First-principles data

With r²SCAN, we obtain for C15 HfV2 (Fd-3m) a volume per atom of 16.8 Å³ per atom. Experimentally, it has a volume of 16.97 Å³/atom (diffraction). Calculations on rock-salt thorium monosulfide with RPBE yield a volume per atom of 23.7 Å³ per atom. In the lab, it shows a volume of 22.93 Å³/atom (diffraction). With PET-MAD (a learned potential that was trained on r2SCAN), at its own relaxed structure and not DFT's, we obtain for CsCl-type RhGa a volume per atom of 13.5 Å³ per atom. As measured, RhGa (Pm-3m) has a volume of 13.55 Å³/atom (diffraction). Calculations on tetragonal pentamolybdenum trisilicide (I4/mcm) with HSE06+D3 yield a volume per atom of 13.5 Å³ per atom. Measurements on it find a volume of 14.17 Å³/atom (diffraction). With vdW-DF2, we obtain for CrB-type NbB (Cmcm) a volume per atom of 12.0 Å³ per atom. In experiments on it, the volume is 11.39 Å³/atom (diffraction). Calculations on anatase titania (I41/amd) with rev-vdW-DF2 yield a volume per atom of 11.5 Å³ per atom. Measurements on it find a volume of 11.17 Å³/atom (diffraction). With r²SCAN, we obtain for hexagonal Cu2 La1 (P6/mmm) a volume per atom of 20.6 Å³ per atom. In the lab, it shows a volume of 20.81 Å³/atom (diffraction). Calculations on tetragonal Na2 O1 Sb2 Ti2 (I4/mmm) with DFT-LDA yield a volume per atom of 19.1 Å³ per atom. As measured, Na2 O1 Sb2 Ti2 (I4/mmm) has a volume of 20.40 Å³/atom (diffraction). Calculations on CsCl-type LuPd with r2SCAN0 yield a volume per atom of 20.1 Å³ per atom. Experiment gives it a volume of 19.91 Å³/atom (diffraction). Calculations on hcp rhenium (P63/mmc) with optB86b-vdW yield a volume per atom of 14.8 Å³ per atom. In experiments on Re (P63/mmc), the volume is 14.71 Å³/atom (diffraction). Calculations on fluorite-type mercury(II) fluoride with LAK yield a volume per atom of 14.7 Å³ per atom. In the lab, HgF2 (Fm-3m) shows a volume of 14.17 Å³/atom (diffraction). Calculations on monoclinic Cd1 Cs1 In1 Te3 (C2/c) with GGA-PBE yield a volume per atom of 42.6 Å³ per atom. Measurements on it find a volume of 39.58 Å³/atom (293 K, diffraction). Calculations on c-zirconium(IV) nitride with vdW-DF3-opt2 yield a volume per atom of 10.9 Å³ per atom. Measurements on it find a volume of 10.94 Å³/atom (diffraction). Calculations on layered lithium cobaltate (R-3m) with vdW-DF-cx yield a volume per atom of 8.0 Å³ per atom. In experiments on it, the volume is 8.06 Å³/atom (diffraction). With r2SCAN0, we obtain for cadmium germanium phosphide chalcopyrite a volume per atom of 22.1 Å³ per atom. In the lab, it shows a volume of 22.15 Å³/atom (diffraction). With GGA-PBE, we obtain for ScOs2 (P63/mmc) a volume per atom of 16.8 Å³ per atom. With r2SCAN+D4, we obtain for monoclinic Tl2Te (dithallium telluride) (C2/c) a volume per atom of 33.9 Å³ per atom. In the lab, it shows a volume of 32.68 Å³/atom (293 K, diffraction). With r2SCAN+rVV10, we obtain for Pd2In3 (P-3m1) a volume per atom of 19.7 Å³ per atom. With vdW-DF3-opt2, we obtain for orthorhombic YbCl2 (ytterbium(II) chloride) (Pbca) a volume per atom of 24.4 Å³ per atom. Measurements on it find a volume of 25.61 Å³/atom (diffraction). Calculations on perite (PbBiO2Cl) with DFT-LDA yield a volume per atom of 18.4 Å³ per atom. Experimentally, it has a volume of 19.49 Å³/atom (diffraction). With r2SCAN0, we obtain for L12 trinickel silicide a volume per atom of 10.1 Å³ per atom. Calculations on orthorhombic Eu1 Ga2 Se4 (Fddd) with revPBE yield a volume per atom of 28.2 Å³ per atom. In the lab, Eu1 Ga2 Se4 (Fddd) shows a volume of 26.18 Å³/atom (diffraction). Calculations on beta-Ag2Te (P21/c) with r2SCANh yield a volume per atom of 23.1 Å³ per atom. As measured, it has a volume of 22.61 Å³/atom (diffraction). With optB86b-vdW, we obtain for rock-salt barium selenide a volume per atom of 35.8 Å³ per atom. As measured, it has a volume of 35.94 Å³/atom (diffraction).